Zr4GaGeC2 in P-6m2, neutral Zr interstitial, 32-atom cell; BEEF-vdW; DOS within ~0.4 eV of EF: 0.407 states/eV per atom
Zn4C4PN7 in No. 1; GGA-PBEsol (remark: doubtful); directional harmonic mean hole mass ⟨1/mh*⟩⁻¹: 1.433 m_0
ordered Zr0.5Ti0.5O2(0 0 1) in No. 4, thickness t = 15.3 Å; HSE; calculated lowest direct band-gap energy E_dir: 3.422 eV; vs experiment: bulk Zr0.5Ti0.5O2 (alloy, Pbcn): band gap 3.65 eV (diffuse reflectance at room temperature)
Fe5AgPt3Ni in Pmm2; HSE; DOS within ~0.4 eV of EF: 0.397 states/eV per atom; spin polarization near the Fermi level: -52.83 %; maximum spin magnetic moment on a single atom: 3.408 μ_B
Zr3SnTe8 in No. 186, neutral interstitial argon atom, 24 atoms per supercell; r²SCAN; DOS within ~0.4 eV of EF: 0.366 states/eV per atom
Co2Pt2Ni3(1 0 0) in No. 12, thickness t = 4.0 Å; HSE (remark: doubtful: the cells may be in different spin or electronic states, so their differences needn't come from the stated change); maximum spin magnetic moment on a single atom: 2.384 μ_B
Cs2InF5 in No. 123, strontium-for-cesium substitution, substituted fraction x = 1/8; HSE; calculated largest gap near EF: 6.598 eV; calculated occupied-unoccupied gap: 0.000 eV
BaCdOSe in No. 186; r²SCAN; cell parameter a: 4.308 angstrom; c lattice constant: 12.67 angstrom
Hf2S in P-3m1; r²SCAN+D3(BJ); DOS within ~0.4 eV of EF: 0.277 states/eV per atom
Ti2CrZn in No. 123; PET-OMat-S (machine-learned potential); min. optical phonon freq. at Γ (imag. as negative): 140.6 1/cm
Y6Si2PTe3 in No. 12, neutral silicon vacancy defect, 36 atoms per supercell; HISS; DOS within ~0.4 eV of EF: 0.266 states/eV per atom
ordered W0.875Mo0.125 in No. 229, neutral tungsten-on-molybdenum antisite defect, 32-site supercell, μ_Mo at the Mo-rich limit; r²SCAN; energy of formation: 0.01 eV
Ni2AuCu(1 1 0) in No. 99, thickness t = 5.7 Å; BEEF-vdW; magnetic moment: 0.28 μB/atom
La5NiTe2(1 0 0) in No. 55, thickness t = 12.1 Å; HSE (remark: doubtful: it includes the strain energy of another functional's geometry); surface energy γ: 0.62 J/m2
ordered Hf0.2Ti0.8C in No. 139; GGA-PBEsol; DOS within ~0.2 eV of EF: 0.148 states/eV per atom; polycrystalline shear modulus in the Voigt-Reuss-Hill approximation: 185.6 GPa; VRH-averaged elastic modulus E: 449.3 GPa; elastic stiffness c11: 502.0 GPa; elastic stiffness c12: 155.8 GPa; elastic stiffness c13: 115.3 GPa
ordered MoSe1.5Te0.5 in No. 187, bromine-for-tellurium substitution, substituted fraction x = 1/6; r²SCAN+D3(BJ); substitution energy E_sub: 0.17 eV
NaAlSe2 in C2/c, (010) surface, 13.2 Å film; MS1; EA: 2.63 eV
Ti4AgZn, film with its surfaces parallel to the (110) planes, ~8 Å thick, outermost Ag replaced by Au; GGA-PBEsol (remark: doubtful: the cells may be in different spin or electronic states, so their differences needn't come from the stated change); work function: 4.05 eV
V2NAs(11-20) in No. 194, thickness t = 7.6 Å; HSE; DOS within ~0.2 eV of EF: 0.380 states/eV per atom
GdCuGe(11-20) in No. 194, thickness t = 6.3 Å; HSE; calculated band gap: 0.00 eV
LiRuO3 in No. 167; HSE; calculated band gap: 0.00 eV
Hf2GaN in R3m; HSE; DOS within ~0.2 eV of EF: 0.267 states/eV per atom; average electron speed at the Fermi level: 6.714 10⁵ m/s
Y4PdAg2Ga in No. 166, indium-for-gallium substitution, substituted fraction x = 1/4; LDA (remark: doubtful: it includes the strain energy of another functional's geometry); substitution energy E_sub: 0.21 eV
FePt5(10-10) in No. 189, thickness t = 8.2 Å; r²SCAN; magnetic moment: 0.95 μB/atom